| Crystal | Space group | experiment | Theory | ΔHf [eV per atom] |
|---|---|---|---|---|
| HK₃MoO₅ | Cc, no. 9 | - | r2SCAN | -2.01 |
| BeCN2 | Cmc21 | - | r2SCAN+rVV10 | -0.65 |
| Ba₂CaLaSi₂ | P-4m2, no. 115 | - | PBE | -0.40 |
| ClOTl | P4/nmm, no. 129 | - | r2SCAN+rVV10 | -0.82 |
| Nb₆S₈Tl | P-3, no. 147 | - | r2SCAN | -1.25 |
| cubic CsI₃Pb | - | CsI3Pb (Pnma): formation enthalpy = -538.9 kJ/mol (solution calorimetry in DMSO) | r2SCAN+rVV10 | -1.14 |
| cubic Br₆K₂Sn | Fm-3m, no. 225 | Br6K2Sn (P21/c): formation enthalpy = -1.398 eV per atom (at 298 K, by solution calorimetry) | r2SCAN | -1.35 |
| ordered Sc₀.₂₅Ga₀.₇₅N | P3m1, no. 156 | - | HSE06 | -0.82 |
| Bi₂Ra₂Zn | Ibam, no. 72 | - | r2SCAN+rVV10 | -0.84 |
| PaN | Fm-3m | - | PBE | -1.62 |
| ordered Mg₀.₅Zn₀.₅Ag | Fm-3m, no. 225 | - | r2SCAN | -0.13 |
| Ca₂La₂O₇Sn | P2₁, no. 4 | - | r2SCAN | -3.06 |
| In₂Ni | Fm-3m, no. 225 | - | r2SCAN+rVV10 | -0.18 |
| Ge₂W | I4/mmm, no. 139 | - | r2SCAN | 0.13 |
| Li4OsH6 | R-3c | - | r2SCAN | -0.47 |
| Cu6GaAl | Fm-3m | - | r2SCAN | -0.14 |
| AlGeLi | P4/nmm, no. 129 | - | r2SCAN | -0.27 |
| NdOsSi | Pnma, no. 62 | - | r2SCAN | -0.60 |
| CuSiSr | P6₃/mmc, no. 194 | - | r2SCAN | -0.39 |
| BaMg2Pb2 | I4/mmm | - | r2SCAN | -0.50 |
| CaMg₂Sb₂ | P-3m1, no. 164 | - | r2SCAN+rVV10 | -0.88 |
| Nb₂O₁₃Se₂Te | C2, no. 5 | - | HSE06+D3 | -1.43 |
| BrClZr | P-3m1, no. 164 | - | r2SCAN+D4 | -1.76 |
| Na3AlS3 | P21/c | - | r2SCAN+rVV10 | -1.39 |